First-principles data

When Al1.5Ga0.5O3 (alloy, R-3c) is measured, the band gap is 7.88 eV (film, XPS energy-loss onset). We ran LAK on ordered Al1.5Ga0.5O3 (Cm, #8) and found that its calculated widest gap near the Fermi level is 5.075 eV and its calculated gap between filled and empty levels is 5.075 eV.